r2SCAN+U gives Fe₂O₁₂P₃Sn (R-3c) an energy above hull of 101 meV/atom, a density of 3.75 g/cm³ and a formation energy with spin-orbit coupling of -2.133 eV/atom.
r2SCAN+U predicts that Cs₂Mn(SeO₄)₂·6H₂O Tutton's salt has a mean Bader basin volume (Cs) of 37.2 Å³, a mean Bader basin volume (Mn) of 10.3 Å³, a mean Bader basin volume (H) of 1.8 Å³, a mean Bader basin volume (Se) of 8.7 Å³ and a mean Bader basin volume (O) of 18.7 Å³.
r2SCAN meta-GGA predicts that P₂Zn (Pna2₁) has a shear modulus of 47.6 GPa, a Young's modulus of 118 GPa, a Poisson ratio of 0.24, a density of 3.58 g/cm³, a hydrostatic bulk modulus of 77.1 GPa and a universal anisotropy index of 0.22. Experimentally, P2Zn (P41212) has a shear modulus of 39.3 GPa (single crystal, ultrasonic velocities) and a bulk modulus of 63.6 GPa (single crystal, ultrasonic velocities). Experimentally, P2Zn (β, monoclinic, P21/c) has a density of 3.55 g/cm³.
r2SCAN+rVV10 predicts that C5H6AgNO3 (P21/c) has a bulk over shear modulus of 2.39, a longitudinal sound speed of 3.27 km/s, a transverse sound speed of 1.69 km/s, a mean sound speed of 1.90 km/s, a Debye temperature of 270 K and a minimum lattice thermal conductivity of 0.85 W/(m K).
r2SCAN+rVV10 gives AgRbTe₄Y₂ (Cmcm) a nearest neighbours (Ag–Te) of 2.75 Å, a nearest neighbours (Y–Te) of 3.07 Å and a nearest neighbours (Rb–Te) of 3.47 Å.
r2SCAN meta-GGA gives Ca₂GaO₅Rh (Cmc2₁) an electrons per atom (filled shells, O 2p) of 5.1 and a band centre from the valence band top (filled shells, O 2p) of -3.57 eV.
r2SCAN meta-GGA predicts that GaMg₂SiSr (I4mm) has a permittivity at 633 nm (ε1) of 0.71 and a permittivity at 633 nm (ε2) of 23.
r2SCAN+U gives CuMgCoF6 (C2/c) a site moments (Cu) of -0.79 μB and a site moments (Co) of 2.60 μB.
r2SCAN+rVV10 gives C₁₄H₁₂Cl₂OS (P1) a mean Bader basin volume (C) of 10.7 Å³, a mean Bader basin volume (H) of 6.3 Å³, a mean Bader basin volume (O) of 17.9 Å³, a mean Bader basin volume (S) of 16.3 Å³ and a mean Bader basin volume (Cl) of 29.7 Å³.
r2SCAN+rVV10 gives Rb2Cr2SnSe6 (C2/m) a sizes of spin moments (with spin-orbit coupling, Cr) of 2.90 μB.
r2SCAN+U gives Ba₂MnO₆Pt (P-3m1) a field gradient Vzz (Ba) of 13.6 ×10²¹ V/m², a field gradient's asymmetry (Ba) of 0.00, a quadrupole coupling size (Ba) of 77.6 MHz, a highest NQR line (Ba) of 38.8 MHz, a field gradient Vzz (Mn) of -0.55 ×10²¹ V/m² and a field gradient's asymmetry (Mn) of 0.00.
r2SCAN+U gives B₂CoCrO₆ (R-3) a nearest neighbours (B–O) of 1.37 Å, a nearest neighbours (Co–O) of 1.93 Å and a nearest neighbours (Cr–O) of 2.00 Å.